formula	space group	case	functional	theoretical bandgap energy [eV]	observed
MgZn5O6	P31m	+1% equibiaxial strain in (10-10)	PBE	1.08	-
InGa2BN4	Pm	-	HSE06@PBE	2.32	-
CuCd4As3	P-6m2	at 3 GPa	PBEsol	0.00	-
β-silver iodide	P6_3mc	-	GLLB-SC	2.54	band gap 2.8 eV (wurtzite, 300 K)
Sc2InGaSe6	R3	+2% biaxial strain in the (0001) plane	GW (G0W0@PBE)	1.00	-
Ba3In2O3S3	Imm2	-	LAK	1.21	-
Mg2SSe	P-4m2	+1.2% biaxial strain in the (001) plane	r2SCAN	3.48	-
WHfCAl	R3m	using the WTiCAl cell parameters	LDA	0.00	-
CuPt-ordered GaP0.5As0.5	-	+1.5% equibiaxial strain in (0001)	HSE06@PBE	1.25	unstrained GaP0.5As0.5 (alloy, F-43m): band gap 2.0 eV (300 K)
GaY2N3	P3m1	-	PBE0@PBE	2.12	-
chlorargyrite (silver chloride)	-	+3% equibiaxial strain in (110)	GW (G0W0@PBE)	2.26	unstrained AgCl (rock-salt, Fm-3m): band gap 3.2 eV (300 K, indirect)
TiWN	P31m	-	r2SCAN	0.00	-
ordered Ga0.8Al0.2As	I-4	-	HSE06	1.59	Ga0.8Al0.2As (alloy, F-43m): band gap 1.7 eV (film, host layers of quantum well solar cell)
NaLaZr2O6	Pmm2	-	HSE06@PBE	5.40	-
cubic cesium antimonide	-	ε_[110] = -3%, uniaxial	PBE+rVV10L	0.53	unstrained Cs3Sb (DO3, Fm-3m): band gap 1.6 eV
CsPb4As3	P4/mmm	-	PBEsol	0.00	-
M'-YTaO4	P2/c	started as Pc	LDA	3.92	band gap 5.1 eV (powder, absorption edge and luminescence excitation)
tin diselenide	-	two-dimensional structure	PBE	0.85	-
magnesium selenide	R-3m	using the MnSe cell parameters	r2SCAN	2.56	unstrained MgSe (zincblende, F-43m): band gap 4.0 eV
ordered AlSe0.5S0.5	P3m1	+3% equibiaxial strain in (0001)	GLLB-SC	2.16	-
Nb5CN4	P-6m2	3 GPa	PBEsol	0.00	-
α-Zn3P2	P42/nmc	-1% biaxial strain in the (001) plane	rSCAN	0.66	unstrained Zn3P2 (tetragonal, P42/nmc): band gap 1.5 eV (direct)
rocksalt magnesium oxide	-	under biaxial strain of +2.4% in the (001) plane, other dimensions fixed	GW (G0W0@PBEsol)	6.35	unstrained MgO (Fm-3m): band gap 7.8 eV
delafossite PdCoO2	R-3m	-	revPBE	0.00	band gap 0 eV (delafossite, metallic, no gap)